DFT results

Q: What does r2SCAN give for CdHgS2 [P3m1] (-2% uniaxial strain along [11-20])?
A: The theoretical smallest direct gap is 0.456 eV.

Task: estimate the HSE06@PBE result for a sheet of Pb2SSe (remark: doubtful: the k-points may have missed a band edge, or a crossing of bands).
Answer: theoretical smallest direct gap 1.372 eV

Task: estimate the PW91 result for Pb₃SnHf₂O₉ [P4/mmm].
Answer: theoretical smallest direct gap 2.543 eV

In the lab, Mg0.5Zn0.5O (alloy, P63mc) shows a band gap of 4.5 eV (film).
Q: What does HSE06@PBE give for ordered Mg₀.₅Zn₀.₅O [P3m1]?
A: The theoretical smallest direct gap is 3.588 eV.

Task: estimate the PBE result for a sheet of TiSn3S8.
Answer: theoretical smallest direct gap 0.981 eV

Q: What does HSE06@PBE give for ordered InGa₀.₅Al₀.₅O₃ [R3] (-1% strain applied along the [0001] axis)?
A: The theoretical smallest direct gap is 3.863 eV.

Task: estimate the GLLB-SC result for Ag2ClBr [R-3m] (-3% biaxial strain in the (0001) plane).
Answer: theoretical smallest direct gap 2.001 eV

Task: estimate the PBE result for a sheet of TiPtS₂Se₂.
Answer: theoretical smallest direct gap 0.222 eV

Q: What does PBE give for LuYAl₂O₆ [I4̄2m]?
A: The theoretical smallest direct gap is 3.839 eV.

Q: What does r2SCAN give for InB₅Al₂N₈ [I4̄m2]?
A: The theoretical smallest direct gap is 3.588 eV.

Q: What does WC give for ZnPbSeTe [P3m1]?
A: The theoretical smallest direct gap is 0.852 eV.

Task: estimate the LDA result for Ca2PdO3 [Immm] (remark: doubtful: the gap is so narrow that the bands may be crossed or inverted).
Answer: theoretical smallest direct gap 0.521 eV